Computed values

Formula	Symmetry	Case	expt.	Functional	Volume [Å³ per atom]
GaAl3As4	P-4m2	-	-	PET-OMat-S (machine-learned potential)	23.6
CuIn2AsSe2	I-4m2	-	-	vdW-DF2	29.5
PdAg	P-6m2	-	-	PBEsol	15.5
BaGa2Al4	Cmmm	-	-	PET-OMAD-S (machine-learned potential)	20.6
TaNbAg	P4/nmm	-	-	PET-MAD-S 1.6 (machine-learned potential)	17.7
ferroelectric LiNbO3	R3c	at 3 GPa	LiNbO3 (R3c) at ambient pressure: volume = 10.62 Å³/atom (293 K, diffraction)	PBEsol	10.3
FrRbSe2S2	C2/m	-	-	PBEsol	31.4
Hg2PdCu3	P-3m1	-	-	r²SCAN	15.0
Na2MgSiSe4	I-42m	-	-	MACE-MPA-0 (machine-learned potential)	24.1
CaCu2SiSe4	I-42m	-	-	HSE06	23.5
HfBe2	P6/mmm	-	-	PET-OMat-S (machine-learned potential)	13.1
B5AlAs2Sb4	P3m1	-	-	PBEsol	17.7